First-principles data

Calculations on a neutral missing O atom in Sc2HfSiO4(AsO4)2 (space group No. 74) with r2SCAN yield a change in net spin moment caused by a single vacancy of 0.00 μB.

With r2SCAN, we obtain for Sc2Se (space group No. 129) a density of 4.77 g/cm3, an energy above the convex hull of competing phases of 139 meV/atom, a cohesive energy of the solid of 4.61 eV atom⁻¹ and a DOS at EF of 0.46 per eV per atom.

Calculations on the (013) surface of Cs2AgI3 (space group Pnma) (against: Si) with band alignment in G0W0 (on r²SCAN's bands) (remark: about 0.3 eV more on a face of like energy) yield a G₀W₀ ionisation potential (IP) of 6.64 eV, a depth of the G0W0 quasiparticle conduction band edge below the vacuum level of 1.93 eV, a G0W0 valence band offset Ev(Si) − Ev(material) for the most stable surface of 0.71 eV and a lowest carrier injection barrier from silicon in single-shot GW of 0.71 eV.

Calculations on Yb2AlTaO6 (space group No. 14) with a fit to the RPA's screening (on r²SCAN's bands) yield a range-separation parameter of 1.41 Å⁻¹.

With r2SCAN, we obtain for Zr30In5CBi18 (space group No. 162) a rigidity modulus of 55 GPa and a modulus of elasticity in tension of 138 GPa.

With r2SCAN, we obtain for TiPt5Si (space group No. 8) a cell volume per atom of 15.3 A^3/atom.

Calculations on ZnAlAsTe (space group No. 113) with DD-r²SCANH with spin-orbit coupling yield an offset of the lowest direct gap above the band gap computed with DD-r²SCANH of 0.00 eV.

Calculations on a neutral missing Mn atom in MnNi3Al4 (space group No. 65) (Mn-rich conditions) with r2SCAN yield a defect formation enthalpy ΔHf of 0.95 eV.

Calculations on KInO2 (space group R-3m) with r²SCAN+rVV10 yield a formation enthalpy of -1.88 eV atom⁻¹.

With r2SCAN, we obtain for the (001) surface of Ti2MoAl (space group Pmma) a workfunction of 4.44 eV.

Calculations on Pd6InSnB (space group No. 216) with r2SCAN yield a total magnetic moment per atom of 0.00 μB per atom.

Calculations on GaAl3O6 (space group P-1) (carriers: electrons) with HSE06 yield a minimum eigenvalue of the electron effective mass tensor at the HSE06 level of 0.36 m_0, a me* (HSE06, heaviest direction) of 0.40 m_0, an assured m*_DOS,e (HSE06) of 0.37 m_0, a Nv*K* (electrons, HSE06) of 1, an assured electron Fermi-surface complexity factor Nv*K* at the HSE06 level of 1 and a smallest HSE06-calculated vertical energy difference between the electron band and the next band near the CB edge of 2.39 eV.

Calculations on δ-WN (space group No. 187) with r2SCAN yield a rigidity modulus of 175 GPa and a modulus of elasticity in tension of 459 GPa. In the lab, WN (phase not stated) shows a Young's modulus of 390 GPa (single crystal).

Calculations on Na4MgNiTi2O8 (space group No. 123) with r²SCAN+U yield a formation enthalpy of -2.24 eV atom⁻¹.

Calculations on TiHg (space group No. 129) (non-spin-polarized) with r2SCAN yield a cell volume per atom of 19.0 A^3/atom. In experiments on TiHg (P4/mmm), the volume is 18.29 Å³/atom (diffraction).

With r2SCAN, we obtain for LiN3 (space group No. 12) a total magnetic moment per atom of 0.00 μB per atom.

Calculations on an interstitial H atom in BeTe (space group No. 62) with the study of a defect (r²SCAN, against HSE06's band edges) yield a defect formation enthalpy at mid-gap EF under the growth conditions most favourable to the defect of 1.00 eV.

Calculations on Ba3PO4N (space group No. 14) with r2SCAN yield a K0 of 66 GPa.

Calculations on MoO3 (space group No. 19) with HSE06 yield a calculated VBM–CBM gap of 3.11 eV. In the lab, MoO3 (orthorhombic alpha-MoO3, Pnma) shows a band gap of 3.2 eV.

Calculations on a (0001)-oriented surface of melonite (NiTe2) (slab: large) with r2SCAN yield a fluorine adsorption energy calculated with the r²SCAN functional of 0.50 eV.

Calculations on Na2TiAs2 (space group No. 72) with PBEsol yield a total magnetic moment per atom of 0.00 μB per atom.

Calculations on NdTaO4 (space group C2/c) with r²SCAN0 yield a static dielectric constant of 17.9. Experiment gives it a static permittivity of 18.7 (M-type fergusonite, I2/a, ceramic, 300 K, infrared reflectivity fit).

Calculations on Pt3GaSi4 (space group No. 194) with r2SCAN yield a density of 9.86 g/cm3, an energy above the convex hull of competing phases of 1 meV/atom, a cohesive energy of the solid of 5.39 eV atom⁻¹ and a DOS at EF of 0.26 per eV per atom.

With r2SCAN, we obtain for CuMgHgAlTe4 (space group No. 82) a density of 5.57 g/cm3, an energy above the convex hull of competing phases of 10 meV/atom and a cohesive energy of the solid of 2.86 eV atom⁻¹.